Calculated properties

## NiO (Fm-3m), transition: Néel
PBE force theorem results
θCW (magnetic force theorem): -648 K
energy width of the spin-wave dispersion within the force-theorem approach: 317 meV
spin-wave velocity c from force-theorem calculations: 115.7 km/s
lab value: Curie-Weiss temperature -1310 K, highest magnon energy 117 meV (roughly, at 78 K, by inelastic neutron scattering, on a crystal with four domains)

## magnesium manganese chloride MgMnCl4 (Fdd2), transition: Néel
PBE force theorem results
θCW (magnetic force theorem): -241 K
energy width of the spin-wave dispersion within the force-theorem approach: 22 meV
spin-wave velocity c from force-theorem calculations: 9.3 km/s

## manganese oxide MnO (Cmc21), transition: Néel
PBE force theorem results
θCW (magnetic force theorem): -1832 K
energy width of the spin-wave dispersion within the force-theorem approach: 157 meV
spin-wave velocity c from force-theorem calculations: 36.1 km/s
lab value: MnO (fcc, Fm-3m): Curie-Weiss temperature -610 K

## Ca2MnNi3 intermetallic (R-3m), transition: Curie
PBE force theorem results
θCW (magnetic force theorem): 337 K
energy width of the spin-wave dispersion within the force-theorem approach: 51 meV
Dsw (magnetic force theorem): 267 meV Å²

## lithium manganese arsenide LiMnAs (P4/nmm), transition: Néel
PBE force theorem results
θCW (magnetic force theorem): -2583 K
energy width of the spin-wave dispersion within the force-theorem approach: 141 meV
spin-wave velocity c from force-theorem calculations: 32.1 km/s

## MnFeCo3 (R3m), transition: Curie
PBE force theorem results
θCW (magnetic force theorem): 1498 K
energy width of the spin-wave dispersion within the force-theorem approach: 919 meV
Dsw (magnetic force theorem): 402 meV Å²

## iron carbide Fe8C (I4/mmm), transition: Curie
PBE force theorem results
θCW (magnetic force theorem): 1745 K
energy width of the spin-wave dispersion within the force-theorem approach: 728 meV
Dsw (magnetic force theorem): 401 meV Å²

## manganese cobalt boride MnCo2B (Pnma), transition: Curie
PBE force theorem results
θCW (magnetic force theorem): 1001 K
energy width of the spin-wave dispersion within the force-theorem approach: 557 meV
Dsw (magnetic force theorem): 325 meV Å²